DFT results

ScTaN2O (Pmc21) by HSE -> calculated smallest direct gap 3.044 eV
orthorhombic Sc₃As₂S (Immm, orthorhombic) by HISS -> lowest optical phonon at the zone centre (negative if imaginary) 123.8 cm⁻¹
tetragonal Ga₂AlBP₄ (I-42m, tetragonal) by r²SCAN (remark: without LO-TO splitting) -> highest zone-center phonon 638 cm-1
monoclinic Ba₃LaO₄ (C2/m, monoclinic), (001) biaxial strain, ε∥ = -4.5%, ε⊥ = 0 by r²SCAN -> lowest optical phonon at the zone centre (negative if imaginary) 88.99 cm⁻¹
hexagonal Al₂CN₂O₂ (P6₃/mmc, hexagonal) by SevenNet-l3i5 (machine-learned potential) -> volume 10.1 Å³/atom
rhombohedral Pb₃MgSe₂Te₂ (R3m, rhombohedral) by DSH+SOC -> calculated band gap 0.42 eV
monoclinic Co₂SbAsO₂ (P2₁, monoclinic) by PBEsol+U -> hole mass (harmonic mean over directions) 0.796 m_e
orthorhombic SrCl₂ (Pnma, orthorhombic) by HSE -> calculated band gap 6.74 eV [expt.: SrCl2 (Fm-3m): band gap 7.5 eV (Cl K and L2)]
tetragonal Mg₂CdZnTe₄ (P-4m2, tetragonal), +2% equibiaxial strain in (110) by WC -> volume 33.0 Å³/atom
rhombohedral NiAuAg₂ (R3m, rhombohedral) by DFT-LDA -> density of states within about 0.2 eV of the Fermi level 0.663 states/eV per atom, mean Fermi velocity 4.762 10⁵ m/s, spin polarisation near the Fermi level -26.82 %, largest spin moment on one atom 0.234 μB
orthorhombic Li₂Pd₃O₄ (Immm, orthorhombic) by GGA-PBEsol -> hole mass (harmonic mean over directions) 0.607 m_e, highest zone-centre vibration of the computed cell 586.8 cm⁻¹
In3GaP3As (Pm) by DFT-LDA -> calculated band gap 0.43 eV
CsSr2O6I (R3) by TASK (remark: doubtful) -> hole mass (harmonic mean over directions) 5.508 m_e
orthorhombic Nb₂PtSi₂ (Immm, orthorhombic) by r²SCAN -> electron-phonon coupling constant λ 0.304, electrons' mean free path at 300 K 7.826 nm
cubic NbPtAg₄ (F-43m, cubic) by HSE -> density of states within about 0.2 eV of the Fermi level 0.544 states/eV per atom
monoclinic Hf₃Se₄Te₂ (C2/m, monoclinic), -3% equibiaxial strain in (100) by HSE06+D3(BJ) -> calculated band gap 0.00 eV
triclinic PdPtSn₂S₈ (P-1, triclinic) by rVV10 (remark: doubtful: it relaxed to a cell whose proportions differ from the given one's by over 8%) -> bulk modulus 46 GPa
tetragonal CdAl₂GeN₄ (I-42m, tetragonal) by N12 -> volume 11.4 Å³/atom
monoclinic Ag₂Al₂Se₃S (C2, monoclinic) by GGA-PBEsol -> hole mass (harmonic mean over directions) 0.405 m_e, shear modulus (Hill average) 17.90 GPa, Young's modulus (Hill average) 48.46 GPa, highest zone-centre vibration of the computed cell 410.5 cm⁻¹, energy of mixing from AgAlSe2 and AgAlS2 in the I-42d structure 2.482 meV/atom, Poisson's ratio (Hill average) 0.354
tetragonal TiMoRu (P4/nmm, tetragonal) by SevenNet-l3i5 (machine-learned potential) -> formation energy -0.28 eV/atom
trigonal Zr₄Si₂CN (P-3m1, trigonal), with the lattice vectors of Ti₄Si₂CN by GGA-PBEsol (remark: without LO-TO splitting) -> highest zone-center phonon 733 cm-1
FePbF6 (R-3), on the lattice of FeSnF6 by r²SCAN (remark: without LO-TO splitting) -> highest zone-center phonon 468 cm-1
tetragonal Sr₂CaMg₃ (P4/mmm, tetragonal) by GGA-PBEsol -> calculated band gap 0.00 eV
hexagonal CrIr₅ (P-62m, hexagonal) by HISS -> density of states within about 0.2 eV of the Fermi level 0.479 states/eV per atom
tetragonal Na₄Zn (I4/mmm, tetragonal) by GGA-PBEsol -> lowest optical phonon at the zone centre (negative if imaginary) 49.83 cm⁻¹
rhombohedral Cd₃MgS₃Se (R3m, rhombohedral) by PET-OMat-S (machine-learned potential) -> elastic constant C44 15.14 GPa, Poisson's ratio (Hill average) 0.347, longitudinal speed of sound in a polycrystal 4.192 km/s, transverse speed of sound in a polycrystal 2.030 km/s, elastic Debye temperature 228.5 K
Rh3Si (I4/mcm) by GGA-PBEsol -> resistivity at 300 K 50.9 μΩ cm
Ti3Co (P63/mmc), on the lattice of Ti3Ga by HSE12s -> calculated band gap 0.00 eV [expt.: unstrained Ti3Co (phase not stated): band gap 0 eV (a metal, no gap)]
tetragonal TiCuAl₂ (P4/mmm, tetragonal) by HSE (remark: doubtful: it includes the strain energy of another functional's geometry) -> formation energy -0.41 eV/atom
Hf5ScRu4Ga2 (I4/mmm) by r²SCAN -> density of states within about 0.4 eV of the Fermi level 0.467 states/eV per atom, highest zone-centre vibration of the computed cell 266.0 cm⁻¹, energy of mixing from Sc3Ru2Ga and Hf3Ru2Ga in the P4/mmm structure -17.77 meV/atom
cubic Ba₂ZrTiO₆ (Fm-3m, cubic) by GGA-PBEsol -> lowest optical phonon at the zone centre (negative if imaginary) 109.5 cm⁻¹, mean electronic relative permittivity 5.670, long-wavelength refractive index (mean over directions) 2.381, birefringence (extraordinary less ordinary index) 0.000
tetragonal CsRbGeBr₄ (I4mm, tetragonal), -2% equibiaxial strain in (110) by GW (G0W0 from r2SCAN) -> calculated band gap 2.14 eV